Calculated properties

r²SCAN+U+rVV10 predicts that Cl₆MoTl (R3̄m) has a hole effective mass in the ab plane of 1.9 m_e and a c-axis hole mass mh,c of 1.0 m_e.
r²SCAN + SOC predicts that NaRbSbTl (R3m) has a valence-band spin splitting Δv of 230 meV and a conduction band spin-splitting energy of 250 meV.
r2SCAN predicts that Ag₅La₅Zn₂ (C2/m) has a Zn 3d orbital occupancy per atom of 9.9 and a Zn 3d-band center vs. EF (occupied states) of -7.49 eV.
r2SCAN gives BCCl₂NSr₃ (Pnma) a G of 13.7 GPa, a modulus of elasticity of 37.6 GPa, a ν of 0.37, a crystal density of 3.54 g/cm³, a modulus of hydrostatic compression of 48.5 GPa and an AU of 13.
r2SCAN gives CaAl (I4/mmm) an unscreened Drude ħω_p of 3.54 eV, a minimum Drude plasma frequency over polarization directions of 3.09 eV, a lowest plasmon energy ħω_pl of 11.94 eV, a −Re(ε)/Im(ε) at a wavelength of 633 nm of 0.38, a solar absorptance of an opaque sample of 40 % and a luminous transmittance of a 10 nm thick film of 28 %.
r2SCAN predicts that Rh₄Si₂Zr (Pnma) has a Zr-4d N(EF) per eV per Zr atom of 0.67, a Rh-4d N(EF) per eV per Rh atom of 0.43 and a Si-3p N(EF) per eV per Si atom of 0.20.
r²SCAN+rVV10 shifted to the HSE06 gap predicts that Br₂Ce₂OS (Pmc2₁) has a refractive index n along [100] at λ = 589 nm of 2.10, a b-axis refractive index at 589 nm of 2.06 and a nc(589 nm) of 2.13.
r²SCAN+U shifted to the HSE06 gap predicts that CoCrO₆Y₂ (P2₁/c) has a refractive index at 589 nm at 21° to the c axis of 2.26, a refractive index at 589 nm for light polarized at 13° to a of 2.28 and a b-axis refractive index at 589 nm of 2.30.
r2SCAN gives C₂Ge₂Ta₃V (P3m1) an ωp of 4.30 eV, a root mean square (RMS) electron velocity on the Fermi surface of 5.12 ×10⁵ m/s, a ρ·λ of 15.2 ×10⁻¹⁶ Ω m², a minimum plasma frequency of 4.00 eV, a Drude plasma energy (maximum over directions) of 4.45 eV and a product of bulk resistivity and mean free path (ρ0λ) along the optimal axis of 14.3 ×10⁻¹⁶ Ω m².
r2SCAN gives Ag₂BaMgO₈V₂ (P3̄) a G of 36.6 GPa, a modulus of elasticity of 97.0 GPa, a ν of 0.33, a crystal density of 5.32 g/cm³, a modulus of hydrostatic compression of 90.8 GPa and an AU of 0.21.
r²SCAN+rVV10 gives C₁₂H₉Br₃N₂Zn (P1̄) a convex hull distance ΔE_hull of 248 meV/atom, an atomization energy per atom of 4.89 eV atom⁻¹ and a crystal density of 2.37 g/cm³.
r2SCAN gives N₈Sr₄Th₃U (R3̄m) a magnitude of the U spin magnetic moment with spin-orbit coupling of 0.95 μ_B and a total spin magnetization with SOC of 1.17 μB per formula unit.
r2SCAN predicts that Ru₃Sc₇ (C2/m) has a Sc-3d N(EF) per eV per Sc atom of 0.77 and a Ru-4d N(EF) per eV per Ru atom of 0.34.
r2SCAN gives BCaO₄Sc (P2₁/m) a mean atomic volume of 10.4 A^3/atom. In the lab, BCaO4Sc (Pnma) shows a volume of 11.65 Å³/atom (296 K, diffraction).
r2SCAN gives Ca3Au3Sn2 (Cmcm) a reflectance at 450 nm of 51 %, a reflectance at 550 nm of 57 %, a reflectance at 633 nm of 57 % and a reflectance at 650 nm of 57 %.
r2SCAN predicts that Sr2Ni3N2 (Cmce) has a Sr-4d N(EF) per eV per Sr atom of 0.18, a Ni-3d N(EF) per eV per Ni atom of 0.51 and a N-2p N(EF) per eV per N atom of 0.28.